Calculated properties

## InRbBr2 (space group C2/c)
r²SCAN results
average volume per atom: 39 Å³/atom

## Hf4Mg4Sb3As (space group Amm2)
r²SCAN results
average volume per atom: 22 Å³/atom

## In2Ag2Se3S (space group Pc)
MACE-MPA-0 (machine-learned potential) results
average volume per atom: 28 Å³/atom

## KRb4F5 (space group I4/mmm)
r2SCAN+SOC results
average volume per atom: 22 Å³/atom

## Al4PAsSb2 (space group Amm2)
HSE06 results
average volume per atom: 25 Å³/atom

## Y4Mg5Ca (space group P4/mmm)
r2SCAN+D3(BJ) results
average volume per atom: 28 Å³/atom

## W8Ti (space group I4/mmm)
r²SCAN results
average volume per atom: 16 Å³/atom

## Co3Al2NiPt4 (space group Amm2)
HSE06 results
average volume per atom: 14 Å³/atom

## Pd4ZrHf3Ge4 (space group Cm)
PBEsol results
average volume per atom: 17 Å³/atom

## AuCu7 (space group P-6m2)
r²SCAN results
average volume per atom: 12 Å³/atom

## Pd6NbTa (space group P-6m2)
HSE06 results
average volume per atom: 15 Å³/atom

## AuIn (space group P63/mmc)
PBEsol results
average volume per atom: 22 Å³/atom

## VGaMgS3Se (space group Cm)
MACE-MPA-0 (machine-learned potential) results
average volume per atom: 24 Å³/atom

## zinc selenide (space group P42/mnm)
Stillinger-Weber (force field) results
average volume per atom: 25 Å³/atom
experimental value: ZnSe (F-43m): volume = 22.76 Å³/atom (diffraction)

## Ba2CoN2 (space group I4/mmm)
r²SCAN results
remark: doubtful
average volume per atom: 22 Å³/atom

## Zn2Hg3SeTe4 (space group Imm2)
PBEsol results
average volume per atom: 31 Å³/atom